First-principles data

HSE06 predicts that Ge substituting for O (site 3 of 3) in SrTa4O11 [P6322] (1 in 22) has a length of lattice vector a of 6.253 Å, a lattice constant c of 12.41 Å, an avg. dopant–NN distance (2 neighbors) of 2.374 Å and a volume change per atom of 1.542 %.
HSE06 gives Bi2Ge3O9 [P6_3/m] a length of lattice vector a of 7.048 Å and a lattice constant c of 10.02 Å. When Bi2Ge3O9 (P63/m) is measured, a = 7.006, c = 9.786 Å (diffraction).
HSE06 predicts that the (100) La2SbTe3 surface [P4/nmm] (t_film = 4.4 Å) has a computed energy gap of 0.00 eV.
PET-OMat-S+D3(BJ) (machine-learned potential) gives CdZn4SeTe4 [R3m] (remark: without LO-TO splitting) an ω_max(Γ) of 220 cm^-1.
r2SCAN gives the (110) Nb3MoRu surface [Cmcm] (t_film = 8.7 Å) a work function φ of 3.89 eV.
vdW-DF2 predicts that Cl substituting for Se in NbSn4S8Se2 [P-3m1] (1 in 6) (remark: doubtful: it includes the strain energy of another functional's geometry) has a substitution energy E_sub of -1.26 eV.
MS-B86bl gives a neutral Mg interstitial (Mg(i)) in Ca2MgPt7P3 [I-4m2] (26-atom supercell, elemental reference states) (remark: doubtful: it includes the strain energy of another functional's geometry) a ΔEf of -0.08 eV.
r2SCAN gives TiPdNiAu [I-4m2] a length of lattice vector a of 3.861 Å, a lattice constant c of 7.706 Å, a mass density of 11.85 g/cm³, a mean distance to the closest neighbouring atom of 2.727 Å and a separation of the closest pair of atoms of 2.727 Å.
MACE-MPA-0 (machine-learned potential) gives K2Rb3AuO2Te [Pmm2] a formation energy from the elements of -1.10 eV/atom.
TM gives the (001) ZrTi2V2N5 surface [I4/mmm] (t_film = 10.6 Å) a computed energy gap of 0.00 eV.
optB88-vdW predicts that the (110) NbV2Mo surface [P4/mmm] (t_film = 4.3 Å) has an electronic density of states near the Fermi level (within about 0.2 eV) of 1.610 states/eV per atom.
PBEsol gives Y2Pt2In3 [C2/m] (remark: without LO-TO splitting) an ω_max(Γ) of 171 cm^-1.
MACE-MPA-0 (machine-learned potential) gives Ga4P3Sb [I-42m] a cell volume per atom of 22.8 Å3/atom.
LDA gives ZnCuW2S8 [C2] (remark: doubtful: it includes the strain energy of another functional's geometry) an enthalpy of mixing ΔH_mix from the C2/c end members ZnWS4 and CuWS4 of 7.527 meV per atom.
r2SCAN-L predicts that the neutral H interstitial (H(i)) in Nb10Ga3Sn3 [P1] (simulation box of 32 atoms) has an electronic density of states near the Fermi level (within about 0.4 eV) of 0.608 states/eV per atom.
SOGGA predicts that a neutral Ag interstitial (Ag(i)) in LaYAgZn [P4mm] (simulation box of 32 atoms) has an electronic density of states near the Fermi level (within about 0.4 eV) of 0.881 states/eV per atom.
r2SCAN+SOC predicts that Nb substituting for V in VNi2Si3 [P-4m2] (1 in 4) (remark: doubtful: it includes the strain energy of another functional's geometry) has a substitution energy E_sub of 0.08 eV.
v2-sregTM gives TiCu2 [Fd-3m] an electronic density of states near the Fermi level (within about 0.4 eV) of 1.055 states/eV per atom, a spin polarization ratio near the Fermi energy of 31.59 % and a maximum site-projected spin moment of 1.095 μB.
r2SCAN predicts that Mn on the Bi site (Mn(Bi)) in La4BiAs2Se [P2/m] (substituted fraction x = 1/4) has a length of lattice vector a of 7.684 Å, a b-axis lattice constant of 4.414 Å, a lattice constant c of 7.718 Å, an avg. dopant–NN distance (6 neighbors) of 3.180 Å and a volume change per atom of -1.071 %.
LDA predicts that Mg2TaN3 [C2/m] has a me* of 0.39 m_e.
HSE06 predicts that P substituting for As (5-fold site) in La2Pd4GeAs3 [C222] (1 in 9) has a substitution energy E_sub of -0.09 eV.
SevenNet-0 (machine-learned potential) gives TaVPd10 [C2/m] a transverse acoustic velocity vT in polycrystalline form of 1.934 km/s and a ΘD (elastic) of 261.6 K.
PBEsol gives K2AsPH2 [P1] (remark: doubtful: the cell and its end members may not have kept one structure) an enthalpy of mixing ΔH_mix from the P1 end members KPH and KAsH of 7.931 meV per atom.
mTASK predicts that the (11-20) GaBN2 surface [P3m1] (t_film = 4.3 Å) has a computed direct gap Eg,dir of 2.886 eV.
LDA gives a thin film exposing the (10-10) face of AuGa (approximately 10 Å thick, with Si on the outermost Ga sites) a work function φ of 4.90 eV.
PBEsol gives Hf2ZrTiO2 [C2/m] a formation energy from the elements of -1.83 eV/atom.
HSE06 predicts that the (001) CdGa2SnO6 surface [C2/c] (t_film = 11.1 Å) has a computed energy gap of 2.39 eV.
r2SCAN gives the (110) surface of FePd2Cu [P4/mmm] (3.8 Å film) a computed energy gap of 0.00 eV.
r2SCAN gives the (010) face of cobalt(II) pyrovanadate (Co2V2O7) [C2/m] (t_film = 8.5 Å) (remark: doubtful: the cell isn't fully relaxed) a magnetic moment per atom of 0.55 Bohr magnetons per atom.
AM05 gives the (0001) CaPd3Au2 surface [R-3m] (t_film = 21.0 Å) an electronic density of states near the Fermi level (within about 0.2 eV) of 0.493 states/eV per atom.
HSE03 gives Ga on the Ge site (Ga(Ge)) in Nb4GeC2Sb [P-6m2] (substituted fraction x = 1/4) an electronic density of states near the Fermi level (within about 0.4 eV) of 0.402 states/eV per atom.
PBEsol gives the (010) In2B2As3Sb surface [Cm] (t_film = 7.4 Å) a computed direct gap Eg,dir of 0.731 eV.